DFT results

DFT (PBEsol) gives Cr3Cu7 [C2/m, monoclinic] (remark: not the ground state) a formation energy of 0.27 eV/atom.
DFT (PBEsol) gives Ti5RuFe4 [P4/mmm] a formation energy of -0.52 eV/atom.
DFT (r2SCAN) predicts that Sc4HfTaCo6 [I4/mmm, tetragonal] has an elastic constant C13 of 67.34 GPa, an elastic constant C33 of 226.5 GPa, an elastic constant C44 of 70.67 GPa, a largest spin moment on one atom of 1.224 μB, a Poisson's ratio (Hill average) of 0.248 and a longitudinal speed of sound in a polycrystal of 5.333 km/s.
hybrid DFT (HSE06) predicts that BaSr3Pt4Te4 [C2/m, monoclinic] (+1% strain along [010], no Poisson relaxation) has a calculated band gap of 0.00 eV.
DFT (r2SCAN) gives YCu2AlGa [I4mm] (at 5 GPa) a volume of 16.3 Å³/atom.
DFT (PBEsol) predicts that TaTiPt10 [Pmmm, orthorhombic] has a calculated band gap of 0.00 eV.
DFT (r2SCAN) predicts that InScGe2O7 [C2, monoclinic] (C2-type order, 33% pairs of dissimilar atoms) has a volume of 12.8 Å³/atom.
MS-B86bl gives Sc4PdCu2Ga [R-3m, rhombohedral] a density of states within about 0.2 eV of the Fermi level of 0.676 states/eV per atom.
BEEF-vdW predicts that TiNbSn2As2 [P4mm, tetragonal] has a volume of 20.4 Å³/atom.
optB88-vdW predicts that LiTaSe2 [P6_3/mmc, hexagonal] (lattice fixed to that of LiTaS2) (remark: without LO-TO splitting) has a highest zone-center phonon frequency of 487 cm-1.
DD-PBE0 predicts that H8N2ClF [F-43m, cubic] (at 5 GPa) has a calculated smallest direct gap of 9.692 eV.
PET-MAD-S 1.6 (machine-learned potential) predicts that Ga3AlNSb3 [R3m] has a volume of 24.6 Å³/atom.
PET-OMat-S+D3(BJ) (machine-learned potential) predicts that Mg4Te2I3Br [Cm] has a lowest optical phonon at the zone centre (negative if imaginary) of 49.17 cm⁻¹.
MACE-MPA-0 (machine-learned potential) gives Ru5NiSi6 [C2/m, monoclinic] a lowest optical phonon at the zone centre (negative if imaginary) of 80.15 cm⁻¹.
PET-OMat-S (machine-learned potential) gives Cu3AsSSe3 [Cm] a formation energy of -0.17 eV/atom.
DFT (r2SCAN) gives Mg4Pt2Ag [R-3m, rhombohedral] (biaxially strained by -2.4% in the (0001) plane, cell otherwise fixed) a density of states within about 0.2 eV of the Fermi level of 0.340 states/eV per atom and a mean in-plane stress, positive in tension of -5.881 GPa.
r2SCAN+rVV10 gives TiPtRu2 [P2_1/m, monoclinic] a volume of 14.2 Å³/atom.
DFT (r2SCAN) gives CaCuBi [Pnma, orthorhombic] (remark: doubtful: it relaxed to a cell whose proportions differ from the given one's by over 8%) a calculated band gap of 0.00 eV.
hybrid DFT (HSE06) predicts that MnCo2InN [P4/mmm, tetragonal] (+1.6% strain along [001], no Poisson relaxation) has a largest spin moment on one atom of 3.688 μB.
DFT (r2SCAN) predicts that LaBiO2Te [P21/m] has a volume of 23.3 Å³/atom.
HISS predicts that ScTaPt4Ga2 [P-6m2] (on the lattice of ScTaNi4Ga2) has a calculated band gap of 0.00 eV.
optB86b-vdW gives Pd2NiSn [P4/mmm, tetragonal] a formation energy of -0.39 eV/atom.
DFT (PBEsol) predicts that TiZr2Rh4Zn [R-3m, rhombohedral] has a formation energy of -0.74 eV/atom.
In the lab, SrFeO3 (Pm-3m) shows an ordered moment of 2.96 μB (for Fe, at 2 K, by neutron diffraction, on a single crystal). DFT (r2SCAN) predicts that cubic perovskite SrFeO3 [Pm-3m] (+2% biaxial strain in the (001) plane) has a density of states within about 0.2 eV of the Fermi level of 0.152 states/eV per atom, a spin polarisation near the Fermi level of 30.27 %, a largest spin moment on one atom of 3.410 μB, an energy relative to the unstrained cell of 7.412 meV/atom and a mean in-plane stress, positive in tension of 5.438 GPa.